CsCuF3 [C2/c]; HSE06; net moment 0.2 μB/atom
Ti3Rh4Sn4 [R-3m]; r2SCAN; energy of formation -0.7 eV/atom
CrNiRh [Pmma]; r2SCAN; net moment 0.0 μB/atom
TaNi [Pm-3m]; r2SCAN; largest atomic moment 0.42 μB; magnetisation 0.32 T; size of the spin polarisation at Fermi level 26 %; lead of parallel spins over the best other order 7 meV per magnetic atom
LiMg2InS4 [I-4]; r2SCAN+rVV10; volume 22 Å³/atom
CaSe·2H2O [P4mm], compare: mixture; LDA; volume in LDA 10.41 Å³ per atom; formation energy in LDA -1.456 eV per atom
Ni3HgN [Pm-3m]; r2SCAN; density 11.51 g/cm³; energy above competing phases -18 meV/atom; cohesive energy 3.87 eV/atom; states at Fermi level 0.49 per eV per atom
Pt2SeI2 [I-4m2]; r2SCAN+D4; density 8.50 g/cm³; energy above competing phases 68 meV/atom
UMoB4 [Pbam]; r2SCAN (remark: the magnetic order is undecided); largest atomic moment 1.54 μB; magnetisation 0.32 T; size of the spin polarisation at Fermi level 0.0 %
Y2Fe9Al8 [R-3m]; r2SCAN; energy of formation -0.3 eV/atom
Cs2NiO3 [Cmcm]; r2SCAN; density 4.71 g/cm³; cohesive energy 3.58 eV/atom
NaTaO3 [Fd-3m]; HSE06; calculated least direct gap 4.62 eV; vs expt.: NaTaO3 (orthorhombic, Pnma): band gap 4.1 eV (direct)
BiCr2O6 [P-31m]; r2SCAN+U; energy of formation -1.7 eV/atom
CaZn2N2 [P-3m1]; HSE06; calculated least direct gap 1.89 eV; vs expt.: band gap 1.9 eV (crystalline CaZn2N2, powder, 300 K, optical absorption)
Li2CuF4 [Cmce]; r2SCAN; volume 11 Å³/atom
tetragonal TlSe; HSEsol; net moment 0.0 μB/atom
CsPt2AuSe4 [Cmmm]; r2SCAN+rVV10; energy of formation -0.5 eV/atom
SrRh2Zn2 [I4/mmm]; PBE; energy of formation -0.3 eV/atom
Ni3HgGeS2 [R-3m]; r2SCAN; density 7.76 g/cm³; energy above competing phases 108 meV/atom; cohesive energy 3.70 eV/atom; states at Fermi level 0.26 per eV per atom
PtTe [R-3m]; rev-vdW-DF2; volume 23 Å³/atom; vs expt.: volume 22.65 Å³/atom (diffraction)
WFe4Al3 [Im-3m], compare: mixture; PBE; volume in PBE 12.10 Å³ per atom; formation energy in PBE -0.306 eV per atom; largest moment on an atom in PBE 0.00 μB
MnAl2O4 spinel; r2SCAN; shear modulus 83 GPa; Young's modulus 218 GPa; vs expt.: shear modulus 88.7 GPa (single crystal, Brillouin scattering)
FeBr2F [P42/mmc]; r2SCAN; magnetisation μ0M in r2SCAN 0.00 T
Li2CdSnS4 [I-4]; HSEsol; energy of formation -1.0 eV/atom
CaMgFeF6 [P312]; r2SCAN (remark: the magnetic order is undecided); net moment 0.4 μB/atom
TiTa2Co3 [R-3m]; PBE; density 11.91 g/cm³; energy above competing phases 28 meV/atom; cohesive energy 6.38 eV/atom; states at Fermi level 1.44 per eV per atom
MoCl4 [P2/c]; r2SCAN+U+rVV10; density 3.14 g/cm³; energy above competing phases 2 meV/atom; vs expt.: MoCl4 (phase not stated): density 3.192 g/cm³
Li2Ag2Sn [R-3m]; r2SCAN; net moment 0.0 μB/atom
RbMn3O6 [Cm]; r2SCAN; density 3.95 g/cm³; energy above competing phases -19 meV/atom; cohesive energy 4.82 eV/atom
Ra2AcSbO6 [I4/m]; r2SCANh; energy of formation -2.8 eV/atom
MgHfPt2Sb2 [I-42d]; r2SCAN; net moment 0.0 μB/atom
SrB2O2F4 [P21/c]; PBE; net moment 0.0 μB/atom